{"compound": "Pt7Ag", "space_group": "Fm-3m", "method": "GFN1-xTB (tight binding)", "remark": "without LO-TO splitting", "highest zone-center phonon [cm⁻¹]": 181}
{"compound": "Al2Ru", "space_group": "P-3m1", "system": "on the lattice of Al2Cu", "method": "PET-OMAD-S (machine-learned potential)", "remark": "without LO-TO splitting", "highest zone-center phonon [cm⁻¹]": 355}
{"compound": "hexagonal WO3", "space_group": "P6/mmm", "system": "-0.8% uniaxial strain along [0001]", "method": "PBEsol", "lattice constant a [Å]": 7.412, "lattice constant c [Å]": 3.778, "density [g/cm³]": 6.426, "mean distance to the nearest neighbour [Å]": 1.898, "shortest distance from W to its first shell of neighbours [Å]": 1.889, "longest distance from W to its first shell of neighbours [Å]": 1.908, "observed": "unstrained WO3 (P6/mmm): a = 7.298, c = 3.899 Å (diffraction); unstrained WO3 (monoclinic, P21/c): density 7.2 g/cm³"}
{"compound": "Sn2Ge2Se3Te", "space_group": "Pm", "system": "+1.6% uniaxial strain along [010], other dimensions held", "method": "GLLB-SC", "hole mass (harmonic mean over directions) [m_e]": 0.336}
{"compound": "ordered PdGe0.25Si0.75", "space_group": "Pm", "method": "SevenNet-0 (machine-learned potential)", "remark": "doubtful: it relaxed to a cell whose proportions differ from the given one's by over 8%; without LO-TO splitting", "highest zone-center phonon [cm⁻¹]": 324}
{"compound": "ordered Hf0.5Zr0.5O2", "space_group": "Pc", "system": "+0.5% biaxial strain in the (100) plane", "method": "rev-vdW-DF2", "calculated smallest direct gap [eV]": 4.288}
{"compound": "Fe4Co3Pd", "space_group": "P4/mmm", "system": "P4/mmm order with 50% unlike pairs", "method": "LDA", "density [g/cm³]": 9.979, "mean distance to the nearest neighbour [Å]": 2.412}
{"compound": "Ag2SnHfO4", "space_group": "Cm", "method": "rev-vdW-DF2", "formation energy [eV per atom]": -1.7}
{"compound": "AlN", "system": "+1.6% biaxial strain in the (10-10) plane, other dimensions held", "method": "HSEsol", "calculated smallest direct gap [eV]": 5.540, "observed": "unstrained AlN (P63mc): band gap 6.3 eV (direct)"}
{"compound": "ZnAl2Se4", "space_group": "Fmm2", "method": "PBE", "volume [Å³ per atom]": 25, "observed": "ZnAl2Se4 (I-4): volume 23.58 Å³/atom (diffraction)"}
{"compound": "ordered W0.5Mo0.5O3", "space_group": "Pmma", "system": "Pmma order with 33% unlike pairs", "method": "PBEsol", "formation energy [eV per atom]": -2.1}
{"compound": "B3BiAsSb", "space_group": "P3m1", "method": "PBE", "hole mass (harmonic mean over directions) [m_e]": 0.185, "shear modulus (Hill average) [GPa]": 81.68, "Young's modulus (Hill average) [GPa]": 189.6, "elastic constant C11 [GPa]": 208.6, "elastic constant C12 [GPa]": 40.12}
{"compound": "Cr2NF", "space_group": "R-3m", "method": "PBEsol", "remark": "doubtful", "density of states within about 0.2 eV of the Fermi level [states/eV per atom]": 0.873, "mean Fermi velocity [10⁵ m/s]": 2.243}
{"compound": "cubic BaTiO3", "space_group": "Pm-3m", "system": "-2.4% biaxial strain in the (001) plane", "method": "PET-MAD-S 1.6 (machine-learned potential)", "volume [Å³ per atom]": 12, "observed": "unstrained BaTiO3 (Pm-3m): volume 12.89 Å³/atom (diffraction)"}
{"compound": "CaBGeO", "space_group": "P4/nmm", "method": "optB88-vdW", "remark": "doubtful", "density of states within about 0.2 eV of the Fermi level [states/eV per atom]": 0.179}
{"compound": "LiSbTi2S6", "space_group": "R3", "system": "-0.75% uniaxial strain along [0001]", "method": "PBE", "volume [Å³ per atom]": 20}
{"compound": "CsCl-type RuSi", "space_group": "Pm-3m", "system": "+1.2% shear strain between [001] and [110]", "method": "r²SCAN", "lowest optical phonon at the zone centre (negative if imaginary) [cm⁻¹]": 218.3}
{"compound": "ordered Sn1.5Si1.5Pb2", "space_group": "Cm", "method": "MACE-MPA-0 (machine-learned potential)", "lowest optical phonon at the zone centre (negative if imaginary) [cm⁻¹]": 18.01}
{"compound": "Y3In2Al3N8", "space_group": "Cm", "system": "-2.4% biaxial strain in the (001) plane", "method": "PBEsol", "volume [Å³ per atom]": 11}
{"compound": "Cs2TlBiBr6", "space_group": "I4/mmm", "method": "PBE", "lattice constant a [Å]": 8.551, "lattice constant c [Å]": 12.10, "density [g/cm³]": 4.349, "mean distance to the nearest neighbour [Å]": 3.186}
{"compound": "β-Y2Si2O7", "system": "+1.5% uniaxial strain along [010], other dimensions held", "method": "PBE", "lowest optical phonon at the zone centre (negative if imaginary) [cm⁻¹]": 110.5}
{"compound": "NbMnC", "space_group": "Pnc2", "system": "+3.6% uniaxial strain along [001]", "method": "PBEsol", "lattice constant a [Å]": 5.047, "lattice constant b [Å]": 4.584, "lattice constant c [Å]": 6.132, "density [g/cm³]": 7.485, "mean distance to the nearest neighbour [Å]": 2.043, "shortest distance from C to its first shell of neighbours [Å]": 2.030}
{"compound": "ZrSi2O6", "space_group": "C2", "system": "+1% uniaxial strain along [100]", "method": "HSE06@PBE", "calculated smallest direct gap [eV]": 7.084}
{"compound": "CaMgAsI", "space_group": "Pmm2", "system": "+1.5% biaxial strain in the (001) plane", "method": "PBE0", "calculated band gap [eV]": 2.5}